Simulation summary

With HSE06, we obtain for zinc-blende AlAs (F-43m) (+2.25% uniaxial strain along [111]) a theoretical band gap of 2.05 eV. Experimentally, unstrained AlAs (F-43m) has a band gap of 2.16 eV. Calculations on Ga₂InN₃ (I4̄m2) with HSE06@PBE yield a theoretical band gap of 1.78 eV. With r2SCAN, we obtain for NaAs₃ (R3̄m) a theoretical band gap of 0.32 eV. Calculations on half-Heusler ScNiSb (F4̄3m) (+1% biaxial strain in the (111) plane) with GW (G0W0 from PBEsol) yield a theoretical band gap of 0.53 eV. Experimentally, unstrained ScNiSb (F-43m) has a band gap of 0.38 eV (Arrhenius fit of resistivity). Calculations on zinc blende BeSe (F4̄3m) (at 6 GPa) with GW (G0W0 from PBE) yield a theoretical band gap of 3.58 eV. As measured, BeSe (F-43m) at ambient pressure has a band gap of 4.0 eV. With PBE, we obtain for CoRhAl3 (P3m1) a theoretical band gap of 0.00 eV. With PBEsol, we obtain for RuP2 (Immm) a theoretical band gap of 0.00 eV. Experiment gives RuP2 (Pnnm) a band gap of 0.8 eV (298 K, handbook value). With PBEsol, we obtain for CaHgZnTe3 (P3m1) a theoretical band gap of 0.40 eV. With PBEsol, we obtain for Hf₂TiZrN₄ (I4̄m2) a theoretical band gap of 0.00 eV. Calculations on Hf2ZrC2N (P-3m1) with PBE yield a theoretical band gap of 0.00 eV. Calculations on cubic CaF₂ with GW (G0W0 from PBE) yield a theoretical band gap of 10.68 eV. Measurements on CaF2 (Fm-3m) find a band gap of 11.8 eV. Calculations on sphalerite ZnTe (at 2 GPa) with PBE+U yield a theoretical band gap of 1.53 eV. As measured, ZnTe (sphalerite, F-43m) at ambient pressure has a band gap of 2.2 eV. Calculations on InI (Cmcm) with PBEsol yield a theoretical band gap of 0.88 eV. With HSE06@PBE, we obtain for rock-salt CaSe (Fm-3m) (+2% biaxial strain in the (001) plane, other dimensions held) a theoretical band gap of 3.17 eV. In experiments on unstrained CaSe (NaCl structure, Fm-3m), the band gap is 3.85 eV (2 K, indirect, X-Gamma). Calculations on Li₃Sb (Fm3̄m) (+1.6% uniaxial strain along [110]) with PW91 yield a theoretical band gap of 0.66 eV. As measured, unstrained Li3Sb (β, Fm-3m) has a band gap of 1.25 eV. Calculations on LiBeSb (P4/nmm) with GW (G0W0 from PBE) yield a theoretical band gap of 1.21 eV. With PBE, we obtain for rock-salt LiCl (Fm-3m) (at 5 GPa) a theoretical band gap of 6.84 eV. Experimentally, LiCl (Fm-3m) at ambient pressure has a band gap of 9.5 eV (approximate, exciton absorption not clearly separated, optical absorption). With mBJ, we obtain for MgGeO₂ (R3̄m) a theoretical band gap of 1.64 eV. Calculations on cubic LaH₂ (-1% biaxial strain in the (001) plane) with PBEsol yield a theoretical band gap of 0.00 eV. Experiment gives unstrained LaH2 (Fm-3m) a band gap of 0 eV (metallic, no gap). With r²SCAN0, we obtain for SrMg₂Sb₂ (P3̄m1) a theoretical band gap of 2.44 eV. Calculations on rock salt BaSe (-1.5% uniaxial strain along [110], other dimensions held) with HSE06@PBE yield a theoretical band gap of 2.65 eV. Measurements on unstrained BaSe (Fm-3m) find a band gap of 3.6 eV. With PBE, we obtain for CaCd₂P₂ (P3̄m1) a theoretical band gap of 0.81 eV. Measurements on it find a band gap of 1.58 eV (powder, photoluminescence). With HSE06@PBE, we obtain for InB₃N₄ (P4̄3m) (-0.75% biaxial strain in the (001) plane) a theoretical band gap of 4.64 eV. With revPBE, we obtain for ordered Hf₀.₇₅Ti₀.₂₅N (Pm3̄m) a theoretical band gap of 0.00 eV. With B3LYP, we obtain for 2H-SnS₂ (-0.5% biaxial strain in the (0001) plane) a theoretical band gap of 2.51 eV. In experiments on unstrained SnS2 (hexagonal, P-3m1), the band gap is 2.3 eV. With GW (G0W0 from PBEsol), we obtain for InAlP2 (P3m1) a theoretical band gap of 2.07 eV. In the lab, Al0.5In0.5P (alloy, F-43m) shows a smallest direct gap of 2.69 eV (film, 5 K). With PBEsol+D3, we obtain for zinc blende CdS (+2.4% biaxial strain in the (001) plane, other dimensions held) a theoretical band gap of 1.08 eV. As measured, unstrained CdS (sphalerite, F-43m) has a band gap of 2.42 eV (298 K). Calculations on cubic GaP with HSE06 yield a theoretical band gap of 2.29 eV. As measured, it has a band gap of 2.26 eV (300 K). With HSE06@PBE, we obtain for cubic BAs (F-43m) (-2.25% uniaxial strain along [110], other dimensions held) a theoretical band gap of 1.60 eV. Experimentally, unstrained BAs (cubic (zinc blende), F-43m) has a band gap of 1.82 eV (single crystal, 300 K, UV-visible absorption). Calculations on YScInN3 (I4mm) with HSEsol yield a theoretical band gap of 1.63 eV. Calculations on TiAl₃ (P4/mmm) with LDA yield a theoretical band gap of 0.00 eV. As measured, TiAl3 (phase not stated) has a band gap of 0 eV (metallic, no gap). With TPSS, we obtain for AlBP₂ (R3m) (-0.8% uniaxial strain along [0001]) a theoretical band gap of 0.60 eV.